First-principles data

Compound & Symmetry & Case & experimental value & Theory & Computed minimum direct band gap [eV] \\
\hline
Si2N2O & Cmc21 & -2.4% uniaxial strain along [010] & - & PBE+D3(BJ) & 4.987 \\
In2ScAlN4 & P3m1 & - & - & GW (G₀W₀@PBE) & 1.507 \\
SrMgF$_4$ & #166 & - & - & HSE06@PBE & 8.579 \\
W$_2$MoO$_9$ & #65 & under biaxial strain of -1.5% in the (001) plane & - & HSE06@PBE & 2.696 \\
Sn$_2$Ge$_2$SSe$_3$ & #6 & - & - & GW (G₀W₀@PBE) & 1.101 \\
Cu$_2$WS$_2$Se$_2$ & #3 & +4.5% [010] uniaxial strain, lateral dimensions fixed & - & B3LYP & 2.751 \\
MgZnO$_2$ & #156 & - & MgZnO2 (alloy, P63mc): band gap 4.5 eV (film) & PBE0@PBE & 4.235 \\
KHF$_2$ & #140 & - & - & HSE06@PBE & 9.798 \\
YLuO$_3$ & #156 & +0.8% [0001] uniaxial strain & - & AM05 & 4.488 \\
WMoS$_2$Se$_2$ & #156 & under an applied pressure of 2 GPa & WMoS2Se2 (alloy, P63/mmc): optical gap 1.74 eV (nanostructure, UV-Vis absorbance) & GW (G₀W₀@PBE) & 1.657 \\
SnO$_2$ & #122 & - & SnO2 (P42/mnm): band gap 3.5 eV (approximate) & GGA-PBE & 2.125 \\
InGaSe$_2$ & - & 2D form, uniaxially strained by +1% along a shortest lattice vector & - & GLLB-SC & 2.791 \\